Computed values

Calculations on Al7P6As (Cm) with GFN1-xTB (tight binding) yield an average volume per atom of 21.5 Å^3/atom.
As measured, Si (Fd-3m) has a volume of 20.02 Å³/atom (diffraction). With GFN1-xTB (tight binding), we obtain for 4H-silicon (P6₃/mmc, No. 194) an average volume per atom of 22.0 Å^3/atom.
Experimentally, FePt (P4/mmm) has a volume of 13.80 Å³/atom (diffraction). With PBE, we obtain for L10 FePt (P4/mmm) an average volume per atom of 14.1 Å^3/atom.
Calculations on TaNb₅As₂P₄ (Imm2, No. 44) (+1% biaxial strain in the (001) plane) with PBEsol yield an average volume per atom of 16.2 Å^3/atom.
With vdW-DF-cx, we obtain for MgZnO₂ (R3̄m, No. 166) an average volume per atom of 9.7 Å^3/atom.
With PBE, we obtain for Fe₂PtMn (I4/mmm, No. 139) (remark: not the ground state) an average volume per atom of 13.5 Å^3/atom.
In the lab, unstrained TiS2 (P-3m1) shows a volume of 18.96 Å³/atom (diffraction). Calculations on TiS2 (P-3m1) (-1.5% biaxial strain in the (0001) plane) with GFN1-xTB (tight binding) (remark: doubtful: it relaxed to a cell whose proportions differ from the given one's by over 8%) yield an average volume per atom of 17.0 Å^3/atom.
With MACE-MPA-0 (machine-learned potential), we obtain for Sr₂ZrPbO₆ (P4/mmm, No. 123) an average volume per atom of 15.2 Å^3/atom.
With PBE, we obtain for Ti₂CN (P4/mmm, No. 123) (+2% biaxial strain in the (001) plane) an average volume per atom of 10.2 Å^3/atom.
With PBE, we obtain for WTiO₄ (Cmmm, No. 65) (+4.5% uniaxial strain along [100]) an average volume per atom of 11.4 Å^3/atom.
With PBEsol, we obtain for Ru₅Si₃ (Pbam, No. 55) (+0.8% biaxial strain in the (001) plane) an average volume per atom of 12.9 Å^3/atom.
With PBE, we obtain for TaGe (P6₃/mmc, No. 194) an average volume per atom of 22.2 Å^3/atom.